First-principles data

Cu2Al3 (space group P-3m1) / r²SCAN, from the Fermi surface / directionally averaged Drude plasma energy 6.22 eV
WCoSi (space group Ama2) / r²SCAN, from the Fermi surface / directionally averaged Drude plasma energy 2.04 eV
MoSi (space group P4/nmm) / r²SCAN, from the Fermi surface / directionally averaged Drude plasma energy 3.82 eV
orthorhombic Ir2Mo (space group Pnma, #62) / r²SCAN, from the Fermi surface / directionally averaged Drude plasma energy 3.80 eV
hexagonal Ni5Pa (space group P6/mmm, #191) / r²SCAN, from the Fermi surface / directionally averaged Drude plasma energy 3.20 eV
orthorhombic CoHfSi (space group Pnma, #62) / r²SCAN, from the Fermi surface / directionally averaged Drude plasma energy 1.83 eV
hexagonal AlTaCo2 (space group P63/mmc, #194) / r²SCAN, from the Fermi surface / directionally averaged Drude plasma energy 0.78 eV
MnP-type IrSi (space group Pnma) / r²SCAN, from the Fermi surface / directionally averaged Drude plasma energy 3.83 eV
orthorhombic Al6Re2Mo (space group C222, #21) / r²SCAN, from the Fermi surface / directionally averaged Drude plasma energy 2.50 eV
delta-InNi / r²SCAN, from the Fermi surface / directionally averaged Drude plasma energy 7.02 eV
rhombohedral Al8LaSr3 (space group R3m, #160) / r²SCAN, from the Fermi surface / directionally averaged Drude plasma energy 4.02 eV
CrB-type RhTh / r²SCAN, from the Fermi surface / directionally averaged Drude plasma energy 5.42 eV
trigonal AlBe2Co3 (space group P-3m1, #164) / r²SCAN, from the Fermi surface / directionally averaged Drude plasma energy 5.53 eV
epsilon-FeSi-type NiSi / r²SCAN, from the Fermi surface / directionally averaged Drude plasma energy 2.87 eV [lab value: NiSi (Pnma): plasma energy = 3.8 eV (Drude fit to optical constants)]
cubic Co4Fe3Mn (space group Im-3m, #229) / r²SCAN, from the Fermi surface / directionally averaged Drude plasma energy 5.55 eV
tetragonal Nb4N5 (space group I4/m, #87) / r²SCAN, from the Fermi surface / directionally averaged Drude plasma energy 5.05 eV
orthorhombic Hf3GeSi5 (space group Cmcm, #63) / r²SCAN, from the Fermi surface / directionally averaged Drude plasma energy 3.49 eV
Ta2ReCoAl2 (space group C2/m) / r²SCAN, from the Fermi surface / directionally averaged Drude plasma energy 3.67 eV
AcAl4 (space group P-6m2) / r²SCAN, from the Fermi surface / directionally averaged Drude plasma energy 4.86 eV
cubic GaTaCo2 (space group Fm-3m, #225) / r²SCAN, from the Fermi surface / directionally averaged Drude plasma energy 3.27 eV
orthorhombic RhTa (space group Pmma, #51) / r²SCAN, from the Fermi surface / directionally averaged Drude plasma energy 5.90 eV
orthorhombic ordered Hf0.75Zr0.25Ni (space group Imm2, #44) / r²SCAN, from the Fermi surface / directionally averaged Drude plasma energy 3.61 eV
monoclinic Rh3ReW2 (space group P21/m, #11) / r²SCAN, from the Fermi surface / directionally averaged Drude plasma energy 5.29 eV
orthorhombic NiHf (space group Pnma, #62) / r²SCAN, from the Fermi surface / directionally averaged Drude plasma energy 2.84 eV